Simulation summary

Q: What does HSE06 give for TaPt (space group Cmcm) (remark: without LO-TO splitting)?
A: The highest zone-center phonon is 190 cm-1.

Task: estimate the HSE12s result for Pt$_2$IrZn (space group Cmmm).
Answer: volume 14.3 Å³/atom

Task: estimate the vdW-DF3-opt1 result for HfNb$_2$ (space group P$\bar{6}$m2) (remark: without LO-TO splitting).
Answer: highest zone-center phonon 193 cm-1

Q: What does r²SCAN+rVV10 give for ScInAlN3 (space group P3m1) (-1% biaxial strain in the (0001) plane)?
A: The volume is 10.6 Å³/atom.

Task: estimate the HSE06 result for BiSbS$_2$O$_2$ (space group Cmcm).
Answer: volume 18.1 Å³/atom

Task: estimate the r2SCAN result for Mn$_4$HgSTe$_4$ (space group R3m) (remark: not the ground state).
Answer: volume 30.8 Å³/atom

Task: estimate the r²SCAN+SOC result for ZrMoN (space group Pmn2$_1$).
Answer: volume 13.8 Å³/atom

Q: What does LDA give for Mg2PbSe2S (space group C2/m)?
A: The energy of mixing from Mg2PbS3 and Mg2PbSe3 in the P-3m1 structure is 3.216 meV/atom.

Task: estimate the PBEsol result for Ag$_5$Al (space group P4/mmm) (-1.5% uniaxial strain along [100]) (remark: without LO-TO splitting).
Answer: highest zone-center phonon 253 cm-1

Q: What does PBEsol give for ordered In$_{0.8}$Al$_{0.2}$P (space group I$\bar{4}$m2) (remark: without LO-TO splitting)?
A: The highest zone-center phonon is 406 cm-1.

Task: estimate the SevenNet-l3i5 (machine-learned potential) result for V$_5$Au (space group Cmmm) (remark: without LO-TO splitting).
Answer: highest zone-center phonon 288 cm-1

Q: What does r2SCAN give for SrTaO$_2$ (space group C2/m)?
A: The density of states within about 0.4 eV of the Fermi level is 0.534 states/eV per atom.

Q: What does PBEsol give for ordered Mg$_{0.875}$Zn$_{0.125}$ (space group P$\bar{6}$m2)?
A: The resistivity at 300 K is 7.6 μΩ cm.

Q: What does HSE06 give for KHClI (space group Pm) (at 4 GPa)?
A: The theoretical smallest direct gap is 4.855 eV.

Task: estimate the HISS result for Sr$_4$La$_2$AlInO$_2$ (space group I4/mmm).
Answer: lowest optical phonon at the zone centre (negative if imaginary) -32.55 cm⁻¹

Task: estimate the r2SCAN result for rock-salt ZrN (space group Fm$\bar{3}$m) (-3% biaxial strain in the (111) plane).
Answer: lattice constant a 4.536 Å, density 7.505 g/cm³, mean distance to the nearest neighbour 2.268 Å, shortest distance from N to its first shell of neighbours 2.268 Å, longest distance from N to its first shell of neighbours 2.268 Å and strain normal to the (111) plane 2.615 %
Experiment gives unstrained ZrN (Fm-3m) a = 4.575 Å. Experiment gives unstrained ZrN (cubic, Fm-3m) a density of 7.32 g/cm³ (293 K).

Q: What does HSE06+D3 give for ordered GaTe$_{0.5}$S$_{0.5}$ (space group P6$_3$mc) (at 3 GPa)?
A: The lattice constant a is 3.778 Å, the lattice constant c is 15.64 Å, the density is 5.136 g/cm³, the mean distance to the nearest neighbour is 2.441 Å, the shortest distance from S to its first shell of neighbours is 2.386 Å and the longest distance from S to its first shell of neighbours is 2.386 Å.

Q: What does HSE06 give for SrPbHf$_2$O$_6$ (space group Imm2) (-1% uniaxial strain along [001])?
A: The theoretical band gap is 4.66 eV.

Q: What does PBEsol give for HP-LaPdSn?
A: The volume is 23.2 Å³/atom.

Q: What does r2SCAN give for TaMo$_3$ (space group Fm$\bar{3}$m) (remark: without LO-TO splitting)?
A: The highest zone-center phonon is 237 cm-1.

Q: What does LDA give for InGaBi$_2$O$_8$ (space group P$\bar{1}$)?
A: The formation energy is -1.28 eV/atom.

Task: estimate the PBEsol result for ZnGeO$_3$ (space group Amm2) (+2.4% uniaxial strain along [010], other dimensions held) (remark: without LO-TO splitting).
Answer: highest zone-center phonon 782 cm-1

Task: estimate the PBEsol+DMFT result for BaMn$_2$Sn$_2$ (space group I4/mmm).
Answer: largest lasting moment of a d shell in the paramagnet 3.568 μB and largest instantaneous moment of a d shell 3.694 μB

Task: estimate the TASK result for Li3RhO4 (space group Cmmm) (+1% biaxial strain in the (010) plane).
Answer: largest spin moment on one atom 1.084 μB